crystal  space group  case  functional  remark  net magnetic moment [μB/atom]  lab value
ScCo2Ga4  I4/mmm  under 8 GPa  PBEsol  -  0.04  -
mawsonite Cu6Fe2SnS8  -  +3% biaxial strain parallel to (001), zero out-of-plane strain  HSE06  not the ground state  0.47  -
RuAg7  I4/mmm  -  r²SCAN  -  0.00  -
Rb2MnH4  I4/mmm  constrained to the Rb2MgH4 lattice  r²SCAN  -  0.71  -
Fe2CoGe  F-43m  +2% uniaxial strain along [001]  rMS-RPBEl  -  1.26  unstrained Fe2CoGe (F-43m): saturation moment per atom = 1.35 μB (polycrystal, 5 K, SQUID magnetometry at 5 T)
O  P42/mnm  at 4 GPa  LDA  -  0.95  -
Co5Ni3Pt2  Amm2  +2.25% shear deformation between [010] and [001]  HSE06  -  1.35  -
Ni5Cu  P-6m2  (0001) in-plane biaxial strain of +1.5%  r²SCAN  -  0.58  -
FeCoPd6  P4/mmm  -2.25% biaxial strain parallel to (001), zero out-of-plane strain  HSE03  -  0.98  -
Fe13Ge3  Pm-3m  -  MS1  -  1.73  -
CrZrTaC3  Imm2  -  r²SCAN  -  0.42  -
La2FeAlO6  C2/m  +3% biaxial strain parallel to (001), zero out-of-plane strain  PBEsol  -  0.50  -
Co8Fe4AlSi3  Pm-3m  -  PBEsol  -  1.30  -
VSi2C3  Cmc2_1  ordering with Cmc21 symmetry, 56% of pairs unlike  MN15-L  -  0.17  -
FeNi5  P-62m  -  PBEsol+SOC  -  0.94  -
NbRuCo4  F-43m  (111) in-plane biaxial strain of +1.5%  TM  -  1.09  -
CaTiCl5  C2/c  -  HSE06  -  0.14  -
C12H10CuN12  P-1  +1.5% biaxial strain in the (001) plane  r2SCAN+D3(BJ)  -  0.03  -
Fe4Pt4Ni  I4/mmm  -  r²SCAN  -  1.62  -
IrNi5  P-62m  -  WC  -  0.62  -
LiY2RuO6  C2/m  -  TASK  -  0.30  -
Co4AgPd  P4/mmm  -  PBEsol+SOC  -  1.18  -
WCr2PtC  P4/mmm  on the lattice of WCr2PtN  LDA  -  0.00  -
L10 FePt  -  +1.5% shear deformation between [110] and [001]  revTPSS  -  1.64  unstrained FePt (P4/mmm): net moment = 1.7 μB/atom